Calculations on the Co-Ni-Pd compound CoNi2Pd (#123) (under biaxial strain of +2% in the (001) plane) with BEEF-vdW yield a density of states within about 0.2 eV of the Fermi level of 1.254 states/eV per atom, a mean Fermi velocity of 2.732 10⁵ m/s, a spin polarisation near the Fermi level of -71.38 %, a largest spin moment on one atom of 1.854 μB, a magnetocrystalline anisotropy (positive for an easy axis) of -0.031 meV/atom and a magnetocrystalline anisotropy per volume (positive for an easy axis) of -0.399 MJ/m³.

Calculations on the Ti-Nb-Zn compound TiNbZn4 (#216) (ε_biax = -4.5% in the (001) plane, all other strains zero) with OFR2 yield a density of states within about 0.2 eV of the Fermi level of 0.979 states/eV per atom.

With SCAN, we obtain for the Nb-W-Mo compound NbWMo (#12) (at 16 GPa) a density of states within about 0.2 eV of the Fermi level of 0.440 states/eV per atom.

With revTPSS, we obtain for the V-Rh-Pt compound V4RhPt (#216) (under biaxial strain of +3.6% in the (001) plane) a density of states within about 0.2 eV of the Fermi level of 0.908 states/eV per atom.

With DFT-PBEsol, we obtain for the Hf-Ag-In compound Hf4AgIn3 (#139) (under biaxial strain of +3% in the (100) plane) a density of states within about 0.2 eV of the Fermi level of 0.777 states/eV per atom, an energy relative to the unstrained cell of 14.70 meV/atom and a mean in-plane stress, positive in tension of 3.761 GPa.

With DFT-HSE06, we obtain for Ga2B2As3Sb (#156) (under biaxial strain of +1% in the (10-10) plane) a density of states within about 0.2 eV of the Fermi level of 0.128 states/eV per atom, an energy relative to the unstrained cell of 1.160 meV/atom and a mean in-plane stress, positive in tension of 1.508 GPa.

With DFT-r2SCAN, we obtain for Fe6GaGe (iron gallium germanide) (#187) (under biaxial strain of -3% in the (0001) plane) a density of states within about 0.2 eV of the Fermi level of 0.537 states/eV per atom, a spin polarisation near the Fermi level of -30.63 %, a largest spin moment on one atom of 2.520 μB, an energy relative to the unstrained cell of 23.02 meV/atom and a mean in-plane stress, positive in tension of -11.01 GPa.

Calculations on Sc2Mg3Ge (scandium magnesium germanide) (#6) (using the Sc2Pb3Ge cell parameters) with MGGAC yield a density of states within about 0.2 eV of the Fermi level of 0.388 states/eV per atom.

With DFT (LDA), we obtain for TlFeSe2 (thallium iron selenide) (#12) (-3% [010] uniaxial strain) (remark: not the ground state; doubtful) a density of states within about 0.2 eV of the Fermi level of 0.702 states/eV per atom.

With DFT-PBEsol, we obtain for TaRu4Au (F-43m) a density of states within about 0.2 eV of the Fermi level of 1.377 states/eV per atom, a shear modulus (Hill average) of 75.01 GPa, a Young's modulus (Hill average) of 206.2 GPa, an elastic constant C11 of 361.0 GPa, an elastic constant C12 of 230.1 GPa and an elastic constant C44 of 82.19 GPa.

With DFT (LDA), we obtain for the Ir-Ni compound Ir5Ni3 (#119) (under biaxial strain of -2.4% in the (001) plane) a density of states within about 0.2 eV of the Fermi level of 1.479 states/eV per atom.

With DFT (LDA), we obtain for Hf2FeCo (P4/mmm) a density of states within about 0.2 eV of the Fermi level of 0.871 states/eV per atom, a mean Fermi velocity of 3.056 10⁵ m/s, a spin polarisation near the Fermi level of 11.49 % and a largest spin moment on one atom of 0.295 μB.

Calculations on the Rh-Co-Pb compound Rh2CoPb (#139) with AM05 yield a density of states within about 0.2 eV of the Fermi level of 1.124 states/eV per atom, a mean Fermi velocity of 2.459 10⁵ m/s, a spin polarisation near the Fermi level of -56.60 % and a largest spin moment on one atom of 1.730 μB.

With DFT (LDA), we obtain for CaMn2Bi2 (P-3m1) (remark: not the ground state) a density of states within about 0.2 eV of the Fermi level of 1.353 states/eV per atom, a spin polarisation near the Fermi level of -53.19 %, a largest spin moment on one atom of 3.521 μB, a magnetocrystalline anisotropy (positive for an easy axis) of -1.264 meV/atom, a magnetocrystalline anisotropy per volume (positive for an easy axis) of -7.652 MJ/m³ and an orbital moment of the most magnetic element of 0.095 μB. Experimentally, it has an ordered moment of 3.85 μB (trigonal CaAl2Si2-type, for Mn, neutron diffraction).

Calculations on the Zr-Ir-Pd-Al compound Zr3Ir2PdAl3 (#189) with DFT-PBEsol yield a density of states within about 0.2 eV of the Fermi level of 0.425 states/eV per atom.

With vdW-DF-C09, we obtain for CaHgGe (calcium mercury germanide) (#194) a density of states within about 0.2 eV of the Fermi level of 0.126 states/eV per atom.

Calculations on rock-salt HgS (Fm-3m) with HSE12s yield a density of states within about 0.2 eV of the Fermi level of 0.335 states/eV per atom and a mean Fermi velocity of 4.713 10⁵ m/s.

Calculations on the Sc-Ag-Zn compound ScAg2Zn (#225) with mBEEF yield a density of states within about 0.2 eV of the Fermi level of 0.568 states/eV per atom and a mean Fermi velocity of 5.758 10⁵ m/s.

Calculations on TaRu (P4/mmm) (-1% biaxial strain in the (100) plane) with DFT-PBEsol yield a density of states within about 0.2 eV of the Fermi level of 0.993 states/eV per atom, a mean Fermi velocity of 4.882 10⁵ m/s, an energy relative to the unstrained cell of 3.667 meV/atom and a mean in-plane stress, positive in tension of -3.534 GPa.

Calculations on the Ta-Mo compound TaMo8 (#139) (under biaxial strain of +1% in the (100) plane) with DFT-PBEsol yield a density of states within about 0.2 eV of the Fermi level of 0.565 states/eV per atom, an energy relative to the unstrained cell of 4.714 meV/atom and a mean in-plane stress, positive in tension of 5.038 GPa.

With DFT-HSE06, we obtain for the Cr-Ir compound CrIr3 (#221) a density of states within about 0.2 eV of the Fermi level of 0.515 states/eV per atom, a spin polarisation near the Fermi level of 40.84 % and a largest spin moment on one atom of 2.916 μB.

With optB88-vdW, we obtain for Ru2CoSi (ruthenium cobalt silicide) (#216) (using the Fe2CoSi cell parameters) a density of states within about 0.2 eV of the Fermi level of 1.215 states/eV per atom, a mean Fermi velocity of 2.101 10⁵ m/s, a spin polarisation near the Fermi level of -38.75 % and a largest spin moment on one atom of 0.982 μB.

Calculations on ditantalum nitride (#162) (-1.2% [1-100] uniaxial strain) with DFT-HSE06 yield a density of states within about 0.2 eV of the Fermi level of 0.264 states/eV per atom, an energy relative to the unstrained cell of 2.348 meV/atom and a uniaxial stress, positive in tension of -4.743 GPa.

Calculations on BaPbTa2S6 (P4/mmm) with WC (remark: doubtful) yield a density of states within about 0.2 eV of the Fermi level of 0.314 states/eV per atom.

With BEEF-vdW, we obtain for TiTa2Ge6 (titanium tantalum germanide) (#21) (uniaxial [001] strain of +2.4%, laterally clamped) a density of states within about 0.2 eV of the Fermi level of 0.308 states/eV per atom and a uniaxial stress, positive in tension of 7.719 GPa.

With rev-vdW-DF2, we obtain for IrAgCu2Al4 (P3m1) a density of states within about 0.2 eV of the Fermi level of 0.234 states/eV per atom.

With DFT (LDA), we obtain for HfTaS2Se2 (#12) (under biaxial strain of -0.75% in the (100) plane) a density of states within about 0.2 eV of the Fermi level of 0.356 states/eV per atom.

With DFT-r2SCAN, we obtain for the Ti-In compound Ti5In2 (#12) (-2% [001] uniaxial strain) a density of states within about 0.2 eV of the Fermi level of 0.908 states/eV per atom, an energy relative to the unstrained cell of 2.650 meV/atom and a uniaxial stress, positive in tension of -2.067 GPa.

Calculations on Ta2Cr3C2N3 (P3m1) (on the lattice of Ta2Mo3C2N3) with DFT-PBEsol yield a density of states within about 0.2 eV of the Fermi level of 0.315 states/eV per atom.

With DFT-HSE06, we obtain for the Sr-Ir-Ni compound SrIrNi (#74) (+0.8% [100] uniaxial strain) a density of states within about 0.2 eV of the Fermi level of 0.467 states/eV per atom, an energy relative to the unstrained cell of 0.512 meV/atom and a uniaxial stress, positive in tension of 1.167 GPa.

With DFT-PBEsol, we obtain for Fe2CoGe (iron cobalt germanide) (#216) (under biaxial strain of -1% in the (110) plane) a density of states within about 0.2 eV of the Fermi level of 0.467 states/eV per atom, a mean Fermi velocity of 3.832 10⁵ m/s, a spin polarisation near the Fermi level of 31.29 %, a largest spin moment on one atom of 2.608 μB, a magnetocrystalline anisotropy (positive for an easy axis) of 0.006 meV/atom and a magnetocrystalline anisotropy per volume (positive for an easy axis) of 0.087 MJ/m³.

With r2SCAN+SOC, we obtain for A15 niobium a density of states within about 0.2 eV of the Fermi level of 1.358 states/eV per atom.